First-principles data

Formula	Symmetry	System	Functional	Remark	Result	measured
GaNNiV₂	P4/mmm, No. 123	-	DFT-PBEsol	-	density 7.164 g/cm^3; average nearest-neighbor distance ⟨dNN⟩ 2.075 angstrom; unit-cell parameter a 3.856 angstrom; cell parameter along the c axis 3.808 angstrom; average nearest-neighbor distance at the 2-coordinate V site 1.928 angstrom	-
NaCl-type cadmium monosulfide	-	Pmmn before relaxation	DFT-PBEsol	-	density 6.076 g/cm^3; average nearest-neighbor distance ⟨dNN⟩ 2.703 angstrom; unit-cell parameter a 5.405 angstrom; minimum Cd–neighbor distance d_min 2.703 angstrom	a = 5.464 Å (powder); CdS (hexagonal, P63mc): density = 4.82 g/cm³ (298 K)
N₃Nb₂Si	P3̄m1, No. 164	-	DFT-PBE	-	density 7.230 g/cm^3; average nearest-neighbor distance ⟨dNN⟩ 2.061 angstrom; unit-cell parameter a 2.859 angstrom; cell parameter along the c axis 8.305 angstrom; average nearest-neighbor distance at the 6-coordinate Si site 1.942 angstrom	-
VSe	Fm-3m	started as R-3m	DFT-PBEsol	not the ground state	density 6.095 g/cm^3; average nearest-neighbor distance ⟨dNN⟩ 2.606 angstrom; unit-cell parameter a 5.212 angstrom; minimum V–neighbor distance d_min 2.606 angstrom	-